Calculated properties

| crystal | space group | system | method | result | measured |
|---|---|---|---|---|---|
| Si₅C₃ | R3m | +1% axial strain in the [0001] direction | DFT (r2SCAN) | D(E) averaged from about 0.2 eV below to about 0.2 eV above EF 0.156 states/eV per atom; energy relative to the unstrained structure 1.681 meV per atom; uniaxial stress σ (positive in tension) 4.345 GPa | - |
| CrP | I4₁md | - | HSEsol | D(E) averaged from about 0.2 eV below to about 0.2 eV above EF 0.580 states/eV per atom; mean Fermi velocity ⟨vF⟩ 3.730 10⁵ m/s | - |
| InGa₃NAs₃ | Pm | +3% (010) biaxial strain, out-of-plane dimension fixed | r²SCAN+D3(BJ) | D(E) averaged from about 0.2 eV below to about 0.2 eV above EF 0.045 states/eV per atom; energy relative to the unstrained structure 22.61 meV per atom; mean in-plane normal stress in the tension-positive convention 5.535 GPa | - |
| YLiAu₄ | R3m | with the lattice vectors of YPdAu₄ | DFT (r2SCAN) | D(E) averaged from about 0.2 eV below to about 0.2 eV above EF 0.416 states/eV per atom; unscreened plasma energy averaged over polarisation directions 2.933 eV; ab-plane unscreened plasma frequency 3.202 eV; ωp ∥ c 2.304 eV; bulk resistivity × MFP, directional mean 25.83 10⁻¹⁶ Ω m²; ab-plane ρ × λ 21.40 10⁻¹⁶ Ω m² | - |
| ordered Sn₀.₂₅Si₀.₇₅ | P3̄m1 | with the lattice vectors of GeSi₃ | vdW-DF3-opt2 | D(E) averaged from about 0.2 eV below to about 0.2 eV above EF 0.126 states/eV per atom | - |
| CaZnGe | P4/nmm | - | DFT (r2SCAN) | D(E) averaged from about 0.2 eV below to about 0.2 eV above EF 0.143 states/eV per atom | - |
| HfTaB4 | P6/mmm | on the lattice of HfZrB4 | DFT-PBEsol | D(E) averaged from about 0.2 eV below to about 0.2 eV above EF 0.235 states/eV per atom; unscreened plasma energy averaged over polarisation directions 7.046 eV; ab-plane unscreened plasma frequency 7.189 eV; ωp ∥ c 6.749 eV; bulk resistivity × MFP, directional mean 9.120 10⁻¹⁶ Ω m²; ab-plane ρ × λ 8.756 10⁻¹⁶ Ω m² | - |
| Pt₂CuLi | Pmmm | with the lattice vectors of Pt₂CuZn | DFT (r2SCAN) | D(E) averaged from about 0.2 eV below to about 0.2 eV above EF 0.654 states/eV per atom; mean Fermi velocity ⟨vF⟩ 4.346 10⁵ m/s; unscreened plasma energy averaged over polarisation directions 6.249 eV; bulk resistivity × MFP, directional mean 8.711 10⁻¹⁶ Ω m² | - |
| La₂C | P3̄m1 | - | DFT (r2SCAN) | D(E) averaged from about 0.2 eV below to about 0.2 eV above EF 0.650 states/eV per atom; mean Fermi velocity ⟨vF⟩ 3.462 10⁵ m/s; unscreened plasma energy averaged over polarisation directions 2.960 eV; ab-plane unscreened plasma frequency 3.080 eV; ωp ∥ c 2.706 eV; bulk resistivity × MFP, directional mean 24.47 10⁻¹⁶ Ω m² | - |
| TiRuCu₄ | F4̄3m | with the lattice vectors of TiAgCu₄ | hybrid DFT (HSE06) | D(E) averaged from about 0.2 eV below to about 0.2 eV above EF 0.698 states/eV per atom | - |
| Zr₂VC₂N | I4/mmm | - | BEEF-vdW | D(E) averaged from about 0.2 eV below to about 0.2 eV above EF 0.468 states/eV per atom; degree of spin polarisation around EF 46.74 %; largest local magnetic moment (spin contribution) 1.136 μ_B | - |
| MnGe | P6/mmm | with the lattice vectors of MnSn | HISS | D(E) averaged from about 0.2 eV below to about 0.2 eV above EF 0.338 states/eV per atom; degree of spin polarisation around EF 8.68 %; largest local magnetic moment (spin contribution) 4.526 μ_B | unstrained MnGe (B20, P213): ordered moment 1.81 μB (for Mn, neutron powder diffraction) |